First-principles data

Crystal; Space group; Case; Method; Remark; Result; measured
indium gallium aluminum antimonide (In2Ga2AlSb5); Imm2, orthorhombic; -; SevenNet-l3i5 (machine-learned potential); -; bulk modulus K 34 GPa; -
scandium aluminum arsenide (ScAlAs2); I4_1/amd, tetragonal; -; DFT (PBE); -; formation energy per atom -0.69 eV/atom; -
In2AlP3; P3m1; -; DFT (PBE); -; calculated min. direct gap 1.012 eV; -
O2 Pb1 S1 Ti1; P4/mmm, tetragonal; -; DFT (PBE); -; "a 3.968 Å; unit-cell edge length c 4.993 Å; D_calc 6.742 g/cm^3; avg. NN distance r_NN 2.251 Å"; -
NiAgCu4; R-3m; -; MACE-MPA-0 (machine-learned potential); -; atomic volume 15.6 Å^3/atom; -
strontium zirconium tin oxide (Sr2ZrSnO6); I4/m, tetragonal; +2% biaxial strain in the (110) plane; DFT (PBEsol); -; atomic volume 13.8 Å^3/atom; -
Ni; Fm-3m; -; r2SCAN meta-GGA; -; bulk modulus K 215 GPa; bulk modulus 180 GPa (fcc)
Al1 As1 In1 P1; R3m, rhombohedral; +2.25% shear strain between [1-100] and [0001]; DFT (PBE); -; "avg. NN distance r_NN 2.496 Å; shortest bond length from P to its first coordination sphere 2.470 Å; longest P bond length in the first coordination shell 2.580 Å"; -
zirconium molybdenum sulfide (ZrMoS4); P-6m2, hexagonal; -; GFN1-xTB (tight binding); doubtful: it relaxed to a cell whose proportions differ from the given one's by over 8%; atomic volume 19.5 Å^3/atom; -
O5 Se4 W3; Amm2, orthorhombic; at 1.5 GPa; rev-vdW-DF2; -; "a 3.718 Å; b-axis lattice constant 7.548 Å; unit-cell edge length c 18.31 Å; D_calc 6.125 g/cm^3; avg. NN distance r_NN 2.026 Å; shortest bond length from W to its first coordination sphere 1.743 Å"; -
TlPbBr3; Pm-3m; -; revPBE+D3(BJ); -; lowest zone-centre optic mode frequency (negative when imaginary) -37.86 cm-1; -
molybdenum mononitride; P6_3/mmc, hexagonal; -0.8% uniaxial strain along [0001]; MACE-MPA-0 (machine-learned potential); -; atomic volume 9.9 Å^3/atom; unstrained MoN (P63mc): volume 10.01 Å³/atom (diffraction)
hafnium titanium nitride (Hf2TiN3); C2/c, monoclinic; -; WC; doubtful: it includes the strain energy of another functional's geometry; energy difference ΔE with respect to the Immm ordered configuration -0.817 meV per atom; -
hafnium tin sulfide (HfSnS4); Cmmm, orthorhombic; -1.5% biaxial strain in the (001) plane; DFT (PBEsol); -; "electronic DOS in a window of about ±0.2 eV centered on the Fermi energy 0.086 states/eV per atom; strain energy 4.278 meV per atom; mean in-plane stress (negative in compression) -1.960 GPa"; -
Ge1 Mg4 O12 Si1 Sn2; R3, rhombohedral; -; DFT (PBE); doubtful; orientationally averaged effective hole mass (harmonic average) 2.468 m₀; -
N6 Nb2 Ta2 Ti1 W1; P-6, hexagonal; -; DFT (PBE); -; atomic volume 11.2 Å^3/atom; -